First-principles data

[r2SCAN+U and HSE06] Cs2CrF6 (Fm-3m): high-frequency dielectric constant = 2.15, ionic dielectric constant = 3.09, index of refraction = 1.47, refractive index anisotropy (Δn) = 0.000, normal-incidence reflectance below the band gap = 0.036, electronic contribution to the polarizability = 11.9 Å³ per formula unit
[HSE] orthorhombic BeSiN2 (Pna21): high-frequency dielectric constant = 4.23, index of refraction = 2.06, refractive index anisotropy (Δn) = 0.040, normal-incidence reflectance below the band gap = 0.120, electronic contribution to the polarizability = 4.13 Å³ per formula unit
[r2SCAN and r2SCAN+rVV10] CaLaAsSe (R3m): high-frequency dielectric constant = 8.13, ionic dielectric constant = 10.2, index of refraction = 2.85, refractive index anisotropy (Δn) = 0.169, normal-incidence reflectance below the band gap = 0.231, electronic contribution to the polarizability = 18.8 Å³ per formula unit
[r²SCAN] InAlP₂ (P-4m2): high-frequency dielectric constant = 8.34, ionic dielectric constant = 2.57, index of refraction = 2.89, refractive index anisotropy (Δn) = 0.020, normal-incidence reflectance below the band gap = 0.236, electronic contribution to the polarizability = 15.6 Å³ per formula unit [observed: InAlP2 (alloy, F-43m): refractive index 2.9251 (film, at 1735.21 nm, spectroscopic ellipsometry at 1.735 µm)]
[HSE] RuAsO₄ (I4₁md): high-frequency dielectric constant = 7.29, index of refraction = 2.70, refractive index anisotropy (Δn) = 0.242, normal-incidence reflectance below the band gap = 0.211, electronic contribution to the polarizability = 9.80 Å³ per formula unit
[HSE] HoAgSe₂ (I4₁md): high-frequency dielectric constant = 7.45, index of refraction = 2.73, refractive index anisotropy (Δn) = 0.141, normal-incidence reflectance below the band gap = 0.215, electronic contribution to the polarizability = 15.9 Å³ per formula unit
[r²SCAN] ScGe2TaO8 (I-4m2): high-frequency dielectric constant = 4.36, ionic dielectric constant = 11.8, index of refraction = 2.09, refractive index anisotropy (Δn) = 0.114, normal-incidence reflectance below the band gap = 0.124, electronic contribution to the polarizability = 16.9 Å³ per formula unit
[HSE] Zn₂CrV₃O₈ (R-3): high-frequency dielectric constant = 4.50, index of refraction = 2.12, refractive index anisotropy (Δn) = 0.040, normal-incidence reflectance below the band gap = 0.129, electronic contribution to the polarizability = 19.0 Å³ per formula unit
[HSE] SrAgGaF₆ (P-31c): high-frequency dielectric constant = 2.24, index of refraction = 1.50, refractive index anisotropy (Δn) = 0.040, normal-incidence reflectance below the band gap = 0.039, electronic contribution to the polarizability = 9.12 Å³ per formula unit
[HSE] TlCu(SeO₄)(OH) (P2₁/m): high-frequency dielectric constant = 3.45, index of refraction = 1.86, refractive index anisotropy (Δn) = 0.082, normal-incidence reflectance below the band gap = 0.090, electronic contribution to the polarizability = 13.3 Å³ per formula unit
[HSE] catangasite (Ca₃Ga₃TaSi₂O₁₄): high-frequency dielectric constant = 3.14, index of refraction = 1.77, refractive index anisotropy (Δn) = 0.059, normal-incidence reflectance below the band gap = 0.078, electronic contribution to the polarizability = 28.1 Å³ per formula unit
[r²SCAN] BaZnOS (Cmcm): high-frequency dielectric constant = 4.76, ionic dielectric constant = 10.4, index of refraction = 2.18, refractive index anisotropy (Δn) = 0.163, normal-incidence reflectance below the band gap = 0.138, electronic contribution to the polarizability = 10.4 Å³ per formula unit